Formula  Symmetry  Method  Energy of formation [eV/atom]  experimental value
Cs2AgBiBr6 double perovskite  -  r²SCAN+D3  -1.30  -
YCu  Pm-3m, No. 221  BEEF-vdW  -0.28  formation enthalpy -0.2 eV/atom
LiNbO3-type LiTaO3  -  HSEsol  -2.86  formation enthalpy -1419.2 kJ/mol, or -2.9418 eV/atom (hexagonal, 298 K)
Pt2Si  I4/mmm  PET-OMATPES (a learned potential that was trained on r²SCAN), at its own relaxed structure and not DFT's  -0.75  formation enthalpy -190 kJ/mol (298.15 K, calorimetry)
antifluorite Li2Te  -  PET-OMat (a learned potential that was trained on PBE), at its own relaxed structure and not DFT's  -1.05  formation enthalpy -85 kcal/mol (298 K)
CsGdHgSe3  Cmcm, No. 63  r²SCAN+rVV10  -1.45  -
L21 Ni2VGa  -  PBE  -0.28  -
ε-TeI4  -  r²SCAN0  -0.12  TeI4 (phase not stated): formation enthalpy -41.1 kJ/mol (average from literature data)
PbHfO3  Pbam, No. 55  PBEsol  -2.57  -
Sm2Ti2O5S2  I4/mmm, No. 139  PBEsol  -2.98  -
ThSi2-type USi2  -  HSE06+D3  -0.54  formation enthalpy -131 kJ/mol (direct-reaction calorimetry)
delafossite LaCuO2  R-3m  r²SCAN+rVV10  -2.50  -